Simulation summary

orthorhombic NiGe [Pnma, orthorhombic], ε_[001] = -1%, uniaxial by PBEsol → average volume per atom 13.1 Å3/atom; vs measured: unstrained NiGe (Pnma): volume 13.40 Å³/atom (diffraction)